DFT results

alpha-NaN3 by PET-OMat-S (machine-learned potential) -> mean atomic volume 15.1 Å^3/atom
monoclinic ordered GeSe0.5Te0.5 in Cm by CHGNet 0.3.0 (machine-learned potential) -> mean atomic volume 26.1 Å^3/atom
CaBrCl in P2/m by PET-OMat-S (machine-learned potential) -> mean atomic volume 31.7 Å^3/atom
triclinic ordered Ga2Te2.5S0.5 in P1 by PET-OMAD-S (machine-learned potential) -> mean atomic volume 29.2 Å^3/atom
triclinic Al2 Br8 In1 Tl1 in P-1 by rev-vdW-DF2 -> mean atomic volume 29.7 Å^3/atom
trigonal Al2 N3 Y1 in P-3m1 by PBE -> mean atomic volume 10.6 Å^3/atom
cubic Ti in Fm-3m by PBEsol -> mean atomic volume 16.7 Å^3/atom [measured: Ti (P63/mmc): volume = 17.66 Å³/atom (diffraction)]
monoclinic Ge1 N4 Si2 in Pm by PBE -> mean atomic volume 11.3 Å^3/atom